{"compound": "LuIn₃", "space_group": "Pm3̄m, No. 221", "method": "GGA-PBEsol", "near-Fermi-level density of states (DOS, window half-width ≈ 0.2 eV) [states/eV per atom]": 0.431, "shear modulus (VRH average) [GPa]": 28.71, "Young's modulus E in the Hill approximation [GPa]": 74.86, "elastic tensor component C11 [GPa]": 98.86, "elastic tensor component C12 [GPa]": 45.78, "elastic tensor component C44 [GPa]": 30.27}
{"compound": "alpha-Ta2C", "space_group": "P-3m1", "system": "-3.6% biaxial strain in the (0001) plane", "method": "r²SCAN", "near-Fermi-level density of states (DOS, window half-width ≈ 0.2 eV) [states/eV per atom]": 0.207, "free-carrier plasma energy averaged over all directions [eV]": 3.932, "free-carrier plasma energy in the ab plane [eV]": 3.934, "Drude plasma energy ħω_p along the c axis [eV]": 3.929, "directionally averaged resistivity–mean free path product [10⁻¹⁶ Ω m²]": 21.34, "(ρλ)_ab [10⁻¹⁶ Ω m²]": 21.22}
{"compound": "ZrTi3N4", "space_group": "Pm-3m", "method": "PW91", "near-Fermi-level density of states (DOS, window half-width ≈ 0.2 eV) [states/eV per atom]": 0.442}
{"compound": "α-MoB2", "space_group": "P6/mmm", "method": "GGA-PBE", "near-Fermi-level density of states (DOS, window half-width ≈ 0.2 eV) [states/eV per atom]": 0.504, "mean carrier speed at the Fermi energy [10⁵ m/s]": 6.305}
{"compound": "Ag₂In", "space_group": "R3̄m, No. 166", "method": "GGA-PBE", "remark": "doubtful", "near-Fermi-level density of states (DOS, window half-width ≈ 0.2 eV) [states/eV per atom]": 0.309}
{"compound": "CaNiF₃", "space_group": "Pm3̄m, No. 221", "method": "AM05", "near-Fermi-level density of states (DOS, window half-width ≈ 0.2 eV) [states/eV per atom]": 0.371, "spin polarization near the Fermi level [%]": -80.82, "largest atomic spin magnetic moment [μB]": 1.102}
{"compound": "LaGa2", "space_group": "P6/mmm", "system": "on the lattice of YGa2", "method": "GGA-PBE", "near-Fermi-level density of states (DOS, window half-width ≈ 0.2 eV) [states/eV per atom]": 0.601, "mean carrier speed at the Fermi energy [10⁵ m/s]": 4.351}
{"compound": "AlIrAgCu", "space_group": "P3m1, No. 156", "system": "on the lattice of RuIrAgCu", "method": "r²SCAN", "near-Fermi-level density of states (DOS, window half-width ≈ 0.2 eV) [states/eV per atom]": 0.390, "mean carrier speed at the Fermi energy [10⁵ m/s]": 6.663, "free-carrier plasma energy averaged over all directions [eV]": 6.383, "free-carrier plasma energy in the ab plane [eV]": 6.506, "Drude plasma energy ħω_p along the c axis [eV]": 6.130, "directionally averaged resistivity–mean free path product [10⁻¹⁶ Ω m²]": 9.688}
{"compound": "A15-type V₃Ge", "method": "LAK", "near-Fermi-level density of states (DOS, window half-width ≈ 0.2 eV) [states/eV per atom]": 1.231}
{"compound": "CaCu5-type SrCu₅", "space_group": "P6/mmm, No. 191", "method": "GGA-PBEsol", "near-Fermi-level density of states (DOS, window half-width ≈ 0.2 eV) [states/eV per atom]": 0.493, "shear modulus (VRH average) [GPa]": 36.38, "Young's modulus E in the Hill approximation [GPa]": 96.71, "elastic tensor component C11 [GPa]": 124.9, "elastic tensor component C12 [GPa]": 67.29, "elastic tensor component C13 [GPa]": 76.25}
{"compound": "Li2AgAl", "space_group": "F-43m", "method": "LDA", "near-Fermi-level density of states (DOS, window half-width ≈ 0.2 eV) [states/eV per atom]": 0.313, "mean carrier speed at the Fermi energy [10⁵ m/s]": 10.08}
{"compound": "GaCu₂", "space_group": "I4/mmm, No. 139", "system": "on the lattice of ScCu2", "method": "PW91", "near-Fermi-level density of states (DOS, window half-width ≈ 0.2 eV) [states/eV per atom]": 0.305, "mean carrier speed at the Fermi energy [10⁵ m/s]": 10.39}
{"compound": "hexagonal rhenium diboride", "method": "GGA-PBE", "near-Fermi-level density of states (DOS, window half-width ≈ 0.2 eV) [states/eV per atom]": 0.217}
{"compound": "full-Heusler ZrNi₂Sn", "method": "LDA", "near-Fermi-level density of states (DOS, window half-width ≈ 0.2 eV) [states/eV per atom]": 0.549, "mean carrier speed at the Fermi energy [10⁵ m/s]": 3.901}
{"compound": "rock-salt ZnTe", "space_group": "Fm-3m", "measured": "ZnTe (F-43m): shear modulus 23.5 GPa, Young's modulus 61.1 GPa, Poisson's ratio 0.3", "method": "GGA-PBEsol", "near-Fermi-level density of states (DOS, window half-width ≈ 0.2 eV) [states/eV per atom]": 0.487, "mean carrier speed at the Fermi energy [10⁵ m/s]": 6.774, "shear modulus (VRH average) [GPa]": 26.13, "Young's modulus E in the Hill approximation [GPa]": 69.13, "total energy per atom referenced to the zinc-blende (B3) structure [meV/atom]": 240.0, "Poisson's ratio (Voigt–Reuss–Hill average)": 0.323}
{"compound": "AgIn₃", "space_group": "P6̄m2, No. 187", "method": "r²SCAN", "near-Fermi-level density of states (DOS, window half-width ≈ 0.2 eV) [states/eV per atom]": 0.373, "free-carrier plasma energy averaged over all directions [eV]": 8.911, "free-carrier plasma energy in the ab plane [eV]": 8.901, "Drude plasma energy ħω_p along the c axis [eV]": 8.929, "directionally averaged resistivity–mean free path product [10⁻¹⁶ Ω m²]": 8.792, "(ρλ)_ab [10⁻¹⁶ Ω m²]": 8.643}
{"compound": "fcc aluminum", "measured": "plasma energy 14.98 eV, product of resistivity and mean free path 7.6 10⁻¹⁶ Ω m² (single crystal, by Fuchs' model, residual resistivity against thickness)", "method": "GGA-PBEsol", "near-Fermi-level density of states (DOS, window half-width ≈ 0.2 eV) [states/eV per atom]": 0.384, "mean carrier speed at the Fermi energy [10⁵ m/s]": 14.90, "free-carrier plasma energy averaged over all directions [eV]": 12.34, "directionally averaged resistivity–mean free path product [10⁻¹⁶ Ω m²]": 5.166}
{"compound": "Li₂RhAl", "space_group": "F4̄3m, No. 216", "method": "LDA (VWN)", "near-Fermi-level density of states (DOS, window half-width ≈ 0.2 eV) [states/eV per atom]": 0.329, "mean carrier speed at the Fermi energy [10⁵ m/s]": 7.790}
{"compound": "AlB2-type NbB2", "space_group": "P6/mmm", "system": "+2% uniaxial strain along [11-20], other dimensions held", "method": "r²SCAN", "near-Fermi-level density of states (DOS, window half-width ≈ 0.2 eV) [states/eV per atom]": 0.337, "mean carrier speed at the Fermi energy [10⁵ m/s]": 8.230, "free-carrier plasma energy averaged over all directions [eV]": 8.374, "directionally averaged resistivity–mean free path product [10⁻¹⁶ Ω m²]": 6.307, "strain energy per atom [meV/atom]": 6.796, "uniaxial stress (tension positive) [GPa]": 11.47}
{"compound": "purple plague (AuAl₂)", "space_group": "Fm3̄m, No. 225", "method": "GGA-PBE", "near-Fermi-level density of states (DOS, window half-width ≈ 0.2 eV) [states/eV per atom]": 0.304, "mean carrier speed at the Fermi energy [10⁵ m/s]": 11.05}
{"compound": "MoGeSi", "space_group": "Fdd2, No. 43", "method": "GGA-PBEsol", "remark": "doubtful", "near-Fermi-level density of states (DOS, window half-width ≈ 0.2 eV) [states/eV per atom]": 0.253}
{"compound": "platinum", "space_group": "Fm3̄m, No. 225", "system": "-1.6% uniaxial strain along [110]", "method": "PW91", "near-Fermi-level density of states (DOS, window half-width ≈ 0.2 eV) [states/eV per atom]": 1.885, "mean carrier speed at the Fermi energy [10⁵ m/s]": 4.034, "strain energy per atom [meV/atom]": 2.048, "uniaxial stress (tension positive) [GPa]": -3.152}
{"compound": "LiPt", "space_group": "P-6m2", "method": "r²SCAN", "near-Fermi-level density of states (DOS, window half-width ≈ 0.2 eV) [states/eV per atom]": 0.278, "mean carrier speed at the Fermi energy [10⁵ m/s]": 9.118}
{"compound": "TaAl", "space_group": "P4/mmm, No. 123", "method": "GGA-PBE", "near-Fermi-level density of states (DOS, window half-width ≈ 0.2 eV) [states/eV per atom]": 0.393, "mean carrier speed at the Fermi energy [10⁵ m/s]": 5.919, "free-carrier plasma energy averaged over all directions [eV]": 5.332, "free-carrier plasma energy in the ab plane [eV]": 4.698, "Drude plasma energy ħω_p along the c axis [eV]": 6.416, "directionally averaged resistivity–mean free path product [10⁻¹⁶ Ω m²]": 12.76}
{"compound": "Zr₂Ga", "space_group": "I4/mcm, No. 140", "method": "r²SCAN", "near-Fermi-level density of states (DOS, window half-width ≈ 0.2 eV) [states/eV per atom]": 0.892, "free-carrier plasma energy averaged over all directions [eV]": 4.101, "free-carrier plasma energy in the ab plane [eV]": 3.571, "Drude plasma energy ħω_p along the c axis [eV]": 4.996, "directionally averaged resistivity–mean free path product [10⁻¹⁶ Ω m²]": 12.38, "(ρλ)_ab [10⁻¹⁶ Ω m²]": 15.12}
{"compound": "TaIrRh₂", "space_group": "P4/mmm, No. 123", "method": "TPSS", "near-Fermi-level density of states (DOS, window half-width ≈ 0.2 eV) [states/eV per atom]": 0.447, "mean carrier speed at the Fermi energy [10⁵ m/s]": 5.667}
{"compound": "hcp Cd", "space_group": "P63/mmc", "system": "at 3 GPa", "method": "PBE+D4", "near-Fermi-level density of states (DOS, window half-width ≈ 0.2 eV) [states/eV per atom]": 0.271}
{"compound": "beta-Sn", "space_group": "I41/amd", "system": "+4.5% biaxial strain in the (001) plane", "method": "r²SCAN", "near-Fermi-level density of states (DOS, window half-width ≈ 0.2 eV) [states/eV per atom]": 0.488, "mean carrier speed at the Fermi energy [10⁵ m/s]": 12.95, "free-carrier plasma energy averaged over all directions [eV]": 9.061, "free-carrier plasma energy in the ab plane [eV]": 9.361, "Drude plasma energy ħω_p along the c axis [eV]": 8.429, "directionally averaged resistivity–mean free path product [10⁻¹⁶ Ω m²]": 8.453}
{"compound": "RuMo", "space_group": "P3̄m1, No. 164", "system": "on the lattice of RuIr", "method": "r²SCAN", "near-Fermi-level density of states (DOS, window half-width ≈ 0.2 eV) [states/eV per atom]": 0.826, "mean carrier speed at the Fermi energy [10⁵ m/s]": 4.728, "free-carrier plasma energy averaged over all directions [eV]": 6.984, "free-carrier plasma energy in the ab plane [eV]": 7.600, "Drude plasma energy ħω_p along the c axis [eV]": 5.554, "directionally averaged resistivity–mean free path product [10⁻¹⁶ Ω m²]": 6.067}
{"compound": "CsCl-type TaMo", "method": "r²SCAN", "near-Fermi-level density of states (DOS, window half-width ≈ 0.2 eV) [states/eV per atom]": 0.616, "free-carrier plasma energy averaged over all directions [eV]": 8.019, "directionally averaged resistivity–mean free path product [10⁻¹⁶ Ω m²]": 6.936}
{"compound": "Ge₂C", "space_group": "I4₁/amd, No. 141", "method": "GGA-PBEsol", "near-Fermi-level density of states (DOS, window half-width ≈ 0.2 eV) [states/eV per atom]": 0.186, "shear modulus (VRH average) [GPa]": 52.10, "Young's modulus E in the Hill approximation [GPa]": 136.3, "elastic tensor component C11 [GPa]": 150.4, "elastic tensor component C12 [GPa]": 116.6, "elastic tensor component C13 [GPa]": 85.00}
{"compound": "WZrTi2N2", "space_group": "Amm2", "system": "on the lattice of HfZrTi2N2", "method": "LAK", "near-Fermi-level density of states (DOS, window half-width ≈ 0.2 eV) [states/eV per atom]": 0.534}